Calculated properties

- B2 rhodium aluminide (Pm-3m, cubic): LDA (VWN) DOS near E_F (about ±0.4 eV) 0.287 states/eV per atom
- cubic PdSb2 (palladium diantimonide) (Pa-3, cubic), on the lattice of AuSb2: LDA (VWN) DOS near E_F (about ±0.4 eV) 0.418 states/eV per atom
- B2 RhMg: MS2 DOS near E_F (about ±0.4 eV) 0.610 states/eV per atom
- cubic AuTa3 (Fm-3m, cubic): SCAN DOS near E_F (about ±0.4 eV) 0.770 states/eV per atom
- CsCl-type CuY: GGA-PBEsol DOS near E_F (about ±0.4 eV) 0.703 states/eV per atom, VRH shear modulus G 38.31 GPa, modulus of elasticity (Hill average) 98.76 GPa, C11 125.0 GPa, C12 54.41 GPa, C44 40.45 GPa; vs observed: C11 113.4 GPa (300 K, experiment quoted from Morris et al. 2004), C12 48.4 GPa (300 K, experiment quoted from Morris et al. 2004), C44 32.3 GPa (300 K, experiment quoted from Morris et al. 2004)
- Mo3Au (Fm-3m): GGA-PBEsol DOS near E_F (about ±0.4 eV) 1.152 states/eV per atom, largest normal-mode wavenumber at the simulation cell's Brillouin-zone center 156.9 cm^-1
- rhombohedral AgMg (R-3m, rhombohedral): LDA DOS near E_F (about ±0.4 eV) 0.280 states/eV per atom
- cubic RhRu3 (Pm-3m, cubic): optB86b-vdW DOS near E_F (about ±0.4 eV) 1.056 states/eV per atom
- B2 ReTi: SCAN DOS near E_F (about ±0.4 eV) 0.843 states/eV per atom
- cubic Pt (platinum) (Fm-3m, cubic): GGA-PBE (remark: doubtful) DOS near E_F (about ±0.4 eV) 1.562 states/eV per atom
- body-centered tetragonal indium: PBE+D3(BJ) DOS near E_F (about ±0.4 eV) 0.429 states/eV per atom
- B2 TiRu (Pm-3m): GGA-PBE DOS near E_F (about ±0.4 eV) 0.300 states/eV per atom
- cubic Pb3ScS4 (Pm-3m, cubic): vdW-DF-cx (remark: doubtful) DOS near E_F (about ±0.4 eV) 0.471 states/eV per atom
- Hf2MgB6 (R-3m): GGA-PBE DOS near E_F (about ±0.4 eV) 0.228 states/eV per atom, ΔE_mix vs. P6/mmm MgB2 and P6/mmm HfB2 56.58 meV/atom
- D022 tantalum trialuminide: PW91 DOS near E_F (about ±0.4 eV) 0.182 states/eV per atom
- cubic PbSc3Se4 (Pm-3m, cubic): LAK DOS near E_F (about ±0.4 eV) 0.572 states/eV per atom